Computed values

According to MS2, FeGa3 [P42/mnm] has a lattice parameter along the a axis of 6.177 Å and a cell parameter along the c axis of 6.441 Å. Measurements on it find a = 6.267, c = 6.56 Å (tetragonal, powder XRD).